Computed values

compound	space group	system	functional	remark	result	expt.
zinc-blende ZnSe	F4̄3m	+2% (001) biaxial strain, out-of-plane dimension fixed	Stillinger-Weber (force field)	-	E(ε) − E(0) 8.085 meV atom⁻¹; mean in-plane stress (negative in compression) 2.822 GPa	-
vanadium chromium aluminum oxide (VCr₂AlO₆)	R3	-	PBE	not the ground state	lowest optical-branch frequency at the BZ center (negative for an imaginary mode) 232.7 cm⁻¹	-
strontium magnesium bromide (SrMgBr₄)	P4/mmm	-	RPBE	-	cell volume per atom 32 Å³ per atom	-
GeSb2Se2Te2	-	sheet, -0.75% biaxial strain in its plane	RPBE	doubtful	electron effective mass 0.14 mₑ	-
Ga3AlN3Sb	P3m1	-	PBE	-	cell volume per atom 16 Å³ per atom	-
cesium manganese triiodide	P6₃/mmc	-	PBE	-	cell volume per atom 42 Å³ per atom	volume = 40.42 Å³/atom (diffraction)
indium(II) sulfide	P6̄m2	-	PBE0	-	calculated lowest direct band-gap energy E_dir 2.171 eV	InS (Pnnm): smallest direct gap = 2.44 eV (single crystal, 300 K, optical measurements)
yttrium scandium aluminum nitride (YScAlN₃)	Imm2	external pressure of 4 GPa	PBEsol	-	hole effective mass (harmonic mean over directions) 0.415 mₑ	-